ordered Ga₀.₅Al₀.₅As (P3m1, No. 156) (+1.2% equibiaxial strain in (0001)) was studied in GGA-PBE, where its me* equals 0.05 mₑ. rocksalt BiSe (under 3 GPa) was studied in GGA-PBE, where its mean atomic volume equals 27.9 A^3/atom. In the lab, BiSe (Fm-3m) at ambient pressure shows a volume of 26.87 Å³/atom (diffraction). Within PET-OMat-S+D3(BJ) (machine-learned potential), Sn₃S₅Se (P3m1, No. 156) is found to have a softest optical mode frequency at q = 0 (negative if unstable) of 19.08 1/cm. YScAlN3 (C2/m) was studied in PET-OMAD-S (machine-learned potential), where its Voigt–Reuss–Hill shear modulus equals 129.2 GPa, its E_VRH equals 310.5 GPa, its Poisson's ratio from the Hill-averaged bulk and shear moduli equals 0.202, its longitudinal wave velocity of the polycrystalline aggregate equals 8.432 km/s, its polycrystalline shear wave velocity equals 5.155 km/s and its Debye temperature derived from elastic moduli equals 749.7 K. Within MACE-MPA-0+D3(BJ) (machine-learned potential), TeF₄ (P2₁2₁2₁, No. 19) ([001]–[010] shear strain: +4.5%) is found to have a strain energy of 1.936 meV per atom and a shear component of the stress tensor of 0.819 GPa. Within MACE-MPA-0 (machine-learned potential), VFeB (P-62m) is found to have an elastic constant C44 of 159.4 GPa, a Poisson's ratio from the Hill-averaged bulk and shear moduli of 0.249, a longitudinal wave velocity of the polycrystalline aggregate of 7.474 km/s, a polycrystalline shear wave velocity of 4.323 km/s and a Debye temperature derived from elastic moduli of 681.1 K. Within r²SCAN, NiCoSSe (P6̄m2, No. 187) (remark: doubtful: it includes the strain energy of another functional's geometry) is found to have an enthalpy of formation of -0.24 eV atom⁻¹. Within PET-OMAD-S (machine-learned potential), AlGaTi (I4₁md, No. 109) (+3% [001] uniaxial strain) is found to have a strain energy of 6.566 meV per atom and a uniaxial stress (+ tensile, − compressive) of 4.534 GPa. cubic SnSrO₃ (Pm3̄m, No. 221) was studied in SCAN, where its enthalpy of formation equals -2.48 eV atom⁻¹. Within r²SCAN, galena (PbS) (+2.4% [001] uniaxial strain) is found to have a strain energy of 5.961 meV per atom and a uniaxial stress (+ tensile, − compressive) of 2.905 GPa. Within GGA-PBE, V₂Te₃ (R3̄, No. 148) is found to have a lattice parameter a of 6.854 Å, a cell parameter along the c axis of 18.48 Å, a crystal density of 6.421 g cm⁻³, a ⟨dNN⟩ of 2.756 Å, a distance from vanadium to the closest atom in its first coordination shell of 2.754 Å and a first-shell V bond distance (max.) of 3.082 Å. MnTe (Cmcm) (+2.4% uniaxial strain along [010]) was studied in r²SCAN, where its DOS near EF (about ±0.4 eV) equals 0.271 states/eV per atom and its highest spin moment of any atom equals 4.022 μB. Experiment gives unstrained MnTe (hexagonal NiAs type, P63/mmc) an ordered moment of 4.8 μB (for Mn, neutron diffraction). Within MACE-MPA-0 (machine-learned potential), Cu2AsBr (R3m) (remark: doubtful: it relaxed to a cell whose proportions differ from the given one's by over 8%) is found to have a softest optical mode frequency at q = 0 (negative if unstable) of 33.52 1/cm. Within GGA-PBEsol, In₆Se₇ (P2₁/m, No. 11) (under 6 GPa) is found to have a mean atomic volume of 22.7 A^3/atom. In the lab, In6Se7 (P21) at ambient pressure shows a volume of 25.55 Å³/atom (diffraction). Within GGA-PBEsol, BaSrZrSnO6 (F-43m) (+0.8% biaxial strain in the (001) plane) is found to have a strain energy of 1.718 meV per atom and a mean biaxial stress (tension positive) of 2.656 GPa. SnZn₂GeO₆ (R3, No. 146) (under 4 GPa) was studied in HSE, where its computed energy gap equals 3.84 eV. Within SevenNet-0 (machine-learned potential), HfZrIr6B (P4mm) is found to have a bulk modulus of 266 GPa. Within r²SCAN, rocksalt BaO (under 4 GPa) is found to have a harmonic average of the effective mass of holes over crystal directions of 0.969 mₑ. Zr2TiNiSi4 (Pm) (-4.5% biaxial strain in the (100) plane) was studied in GGA-PBE, where its first-shell Ni bond distance (max.) equals 2.449 Å and its relative change in the (100) interplanar spacing equals 4.844 %. wurtzite BP (P6₃mc, No. 186) was studied in LDA, where its softest optical mode frequency at q = 0 (negative if unstable) equals 213.0 1/cm and its mean high-frequency relative permittivity equals 9.152. Experiment gives BP (zincblende, F-43m) an electronic permittivity of 8.6. CdS (P3m1, No. 156) (+3% equibiaxial strain in (0001)) was studied in r²SCAN, where its me* equals 0.15 mₑ. Measurements on unstrained CdS (phase not stated) find an electron mass of 0.2 m_e (isotropic). Within GGA-PBE, Al₂GaBN₄ (Pmm2, No. 25) is found to have a crystal density of 4.101 g cm⁻³ and a ⟨dNN⟩ of 1.752 Å. wurtzite SiC ([11̄00]–[0001] shear strain: +2.25%) was studied in HSE06@PBE, where its computed energy gap equals 3.15 eV. Measurements on unstrained SiC (2H, P63mc) find a band gap of 3.2 eV. ordered W₀.₅Mo₀.₅ (Ama2, No. 40) was studied in EAM (force field), where its mean atomic volume equals 16.5 A^3/atom. Li₂TeO₃ (C2/c, No. 15) (-2.4% equibiaxial strain in (001)) was studied in PBE+D3(BJ), where its harmonic average of the effective mass of holes over crystal directions equals 3.443 mₑ, its strain energy equals 4.891 meV per atom and its mean biaxial stress (tension positive) equals -2.294 GPa. TiZr₂HfS₈ (P4̄m2, No. 115) was studied in r²SCAN, where its enthalpy of formation equals -1.46 eV atom⁻¹. Within EAM (force field), AgCu2Al2 (R3m) (remark: without LO-TO splitting) is found to have a maximum zone-center phonon frequency (no LO-TO splitting) of 275 1/cm. Within LDA, InSb3Se2Te4 (Cm) (remark: doubtful: it includes the strain energy of another functional's geometry) is found to have an enthalpy of formation of -0.20 eV atom⁻¹. MoTi₄N₅ (C2/m, No. 12) (-3% equibiaxial strain in (001)) was studied in GGA-PBEsol, where its DOS near EF (about ±0.2 eV) equals 0.360 states/eV per atom, its strain energy equals 34.60 meV per atom and its mean biaxial stress (tension positive) equals -20.44 GPa. Within GGA-PBE, HfSnSi₂O₈ (Pmmm, No. 47) is found to have a mean atomic volume of 10.5 A^3/atom. Within PET-OMat-S (machine-learned potential), Al₂Ni₃Pt₃ (Pmmm, No. 47) (+0.8% equibiaxial strain in (001)) is found to have a mean atomic volume of 13.3 A^3/atom. NbZrCN (P4/mmm, No. 123) was studied in r²SCAN (remark: without LO-TO splitting), where its maximum zone-center phonon frequency (no LO-TO splitting) equals 577 1/cm.